With DFT (r2SCAN), we obtain for trigonal InAlSbAs [P3m1, #156] ((2,2) superlattice) a cell volume per atom of 28.8 Å3/atom.

With WC, we obtain for Hg2TeSe [P3m1] (3 + 3 superlattice) a cell volume per atom of 32.1 Å3/atom.

Calculations on rhombohedral Zr₃CN [R32, #155] with DFT (PBEsol) yield a cell volume per atom of 14.6 Å3/atom.

With DFT (PBEsol), we obtain for HfSiO4 [I41md] a cell volume per atom of 10.1 Å3/atom. Experiment gives HfSiO4 (I41/amd) a volume of 10.73 Å³/atom (diffraction).